First-principles data

| Crystal | Symmetry | Case | Method | Remark | Result | observed |
|---|---|---|---|---|---|---|
| rhombohedral zinc selenide(11-20) surface | R3m | 8.0 Å slab | HSE06 hybrid DFT | - | E_vac − E_VBM 6.4 eV | ZnSe (F-43m): ionisation energy = 6.7 eV (approximate) |
| orthorhombic silica | Ibam | - | r2SCAN meta-GGA | doubtful | hole conductivity effective mass (directional harmonic mean) 3.323 m0 | - |
| hexagonal ZrNi2Sn | P63/mmc | - | MACE-MPA-0 (machine-learned potential) | - | elastic modulus C44 71.41 GPa; Poisson's ratio from the Hill-averaged bulk and shear moduli 0.295; polycrystalline longitudinal sound velocity 5.593 km/s; aggregate shear-wave velocity VS 3.018 km/s; Debye temperature derived from elastic moduli 397.5 K | ZrNi2Sn (Fm-3m): Debye temperature = 318 K (calorimetric, low-temperature specific heat) |
| monoclinic Hf3NbV8 | Cm | - | r2SCAN meta-GGA | - | a 8.738 Å; unit-cell parameter b 5.045 Å; c 9.115 Å | - |
| tetragonal calcium chloride(101) surface | - | 6.9 Å slab | vdW-DF | - | surface energy 0.4 J/m^2 | - |
| tetragonal SrCa2Al(110) surface | P4/mmm | 10.7 Å slab | vdW-DF3-opt2 | doubtful: it includes the strain energy of another functional's geometry | surface energy 0.6 J/m^2 | - |
| HfIrSn | F-43m | (110) surface, 4.5 Å film | HSE06 hybrid DFT | - | D(E) averaged from about 0.2 eV below to about 0.2 eV above EF 0.999 states/eV per atom | - |
| TeSe2O6 | P21/c | - | DFT-LDA | doubtful: it includes the strain energy of another functional's geometry | formation energy from the elements -1.0 eV atom⁻¹ | - |
| tetragonal Ti3Mo2Rh | P4/mmm | - | PET-OMat-S (machine-learned potential) | - | volume 15 Å3/atom | - |
| tetragonal MnRu5Ga4 | P4/mmm | - | PBEsol+DMFT | - | long-time d-shell moment in the paramagnet (maximum over sites) 2.911 μ_B; maximum short-time (τ = 0) d-shell moment 3.237 μ_B | - |
| TiNiCu2 | - | (001) film, about 10 Å thick ({001} on the underlying tetragonal axes) | r2SCAN meta-GGA | - | D(E) averaged from about 0.2 eV below to about 0.2 eV above EF 0.681 states/eV per atom | - |
| tetragonal VNiGa(110) surface | I4mm | 7.5 Å slab | DFT-LDA | - | calculated E_gap 0.0 eV | - |
| trigonal In2AlP2As | P3m1 | point defect Ru_In (site 1 of 4), 1 of 16 replaced | HISS | doubtful | M_tot per cell 1 μ_B; largest single-site spin moment (m_max) 0.803 μ_B | - |
| trigonal WTiC2 | P31m | point defect Mn_Ti (3-fold site), 1 of 9 replaced | r2SCAN meta-GGA | - | a 5.198 Å; c 5.711 Å; average distance from the impurity site to the 3 nearest atoms 1.932 Å; change in cell volume per atom -1.031 % | - |
| Cu3GeO4 | Pmn21 | (010) surface, 10.9 Å film | GGA-PBEsol | - | net magnetic moment μ 0.1 μB/atom | - |
| orthorhombic Sr2HfS4 | Pbam | point defect F_S (next to 2 Hf), 1 of 16 replaced | r2SCAN meta-GGA | - | a 7.390 Å; unit-cell parameter b 11.96 Å; c 3.948 Å; average distance from the impurity site to the 2 nearest atoms 2.313 Å; change in cell volume per atom -0.215 % | - |
| monoclinic HfTaVSi6 | P2 | point defect Nb_Ta, 1 of 4 replaced | MS-B86bl | - | D(E) averaged from about 0.4 eV below to about 0.4 eV above EF 0.285 states/eV per atom | - |
| triclinic Hf4SSe4Te3 | P1 | - | r2SCAN+D3(BJ)-ATM+SOC | - | D(E) averaged from about 0.4 eV below to about 0.4 eV above EF 0.187 states/eV per atom | - |
| tetragonal MgWRh2 | P4/mmm | - | GGA-PBEsol | - | D(E) averaged from about 0.2 eV below to about 0.2 eV above EF 0.607 states/eV per atom; average band velocity magnitude at EF 5.587 10⁵ m/s; G_VRH 100.5 GPa; isotropic Young's modulus in the Voigt–Reuss–Hill (VRH) scheme 254.1 GPa; elastic modulus C11 370.3 GPa; elastic modulus C12 85.77 GPa | - |
| orthorhombic Cd2ZnS2Se | Cmc21 | - | GGA-PBEsol | - | formation energy from the elements -0.6 eV atom⁻¹ | - |
| scheelite-type CsTcO4 | I41/a | (100) surface, 9.0 Å film | HSE06 hybrid DFT | - | calculated E_gap 4.7 eV | - |
| Ti2TeSe6 | - | point defect Po_Te in a sheet, 1 of 5 replaced | r2SCAN meta-GGA | - | electron affinity χ 5.2 eV | - |
| monoclinic Ga8As7Sb | Pm | neutral point defect V_Ga (site 2 of 8), 32 atoms per supercell | GGA-PBEsol | - | calculated energy gap between occupied and unoccupied states 0.000 eV | - |
| trigonal Ba3FeRuZnO9 | P3m1 | - | r2SCAN meta-GGA | not the ground state | net magnetic moment μ 0.4 μB/atom | - |